According to hybrid DFT (HSE06), Zr4In2BN (P-3m1) has a DOS near E_F (about ±0.2 eV) of 0.309 states/eV per atom. At the r2SCAN+SOC level, D03 Fe3Ge (+3% isotropic strain within the (110) plane) shows a DOS near E_F (about ±0.2 eV) of 0.686 states/eV per atom, a largest on-site spin moment of 2.715 Bohr magnetons and a highest atom-resolved orbital moment m_L in absolute value of 0.067 Bohr magnetons. Measurements on unstrained Fe3Ge (Pm-3m) find an ordered moment of 2.2 μB (for Fe, by magnetisation measurements). At the CAM-B3LYP level, LaFeF6 (Fm-3m) (+0.8% isotropic strain within the (110) plane) shows a magnetization M of 0.6 μB per atom. At the DFT (r2SCAN) level, Ni2Cd3 (P-3m1) shows a volume per atom of 17 A^3/atom. According to hybrid DFT (HSE06), Ti6O (P-31m) (+1.2% uniaxial deformation along [0001]) has a min. optical phonon freq. at Γ (imag. as negative) of 171.8 1/cm. At the hybrid DFT (HSE06) level, BaPtZn2Sn (I4mm) shows a formation enthalpy of -0.6 eV atom⁻¹. According to HSE06+BSE, Rb2MgCdF6 (Fm-3m) has a binding energy of the lowest Q = 0 exciton of 1.653 eV and a refractive index at λ = 589 nm from the Bethe–Salpeter equation of 1.556. At the DFT (r2SCAN) level, Rb2ZnGeSe4 (I-42m) (-3% (100) biaxial strain, out-of-plane dimension fixed) shows an energy relative to the unstrained structure of 12.32 meV per atom and an average in-plane stress (σ_xx + σ_yy)/2 (tensile > 0) of -2.474 GPa.